Simulation summary

As measured, the (110) surface of ZnSe (F-43m) has an electron affinity of 4.12 eV ((110) face, photoemission ionisation energy minus band gap). We ran HSEsol on the (110) surface of zinc-blende ZnSe [F-43m] (17.9 Å film) and found that its conduction band minimum below the vacuum level is 3.73 eV.

Measurements on WS2 (R3m) find an electron affinity of 3.62 eV (film, 1 layer, inverse photoemission with UPS). When a 2D sheet of tungstenite (WS2) [#194] (3 layers) is calculated with HSE06@PBE, the conduction band minimum below the vacuum level is 3.69 eV.

When a (110)-oriented surface of Na4H3F [#123] (9.5 Å film) is calculated with HSE06@PBE, the conduction band minimum below the vacuum level is 0.78 eV.

In experiments on HfO2 (phase not stated), the electron affinity is 2.5 eV. When a (001)-oriented surface of baddeleyite-type HfO2 (7.9 Å film) is calculated with HSE06@PBE, the conduction band minimum below the vacuum level is 2.36 eV.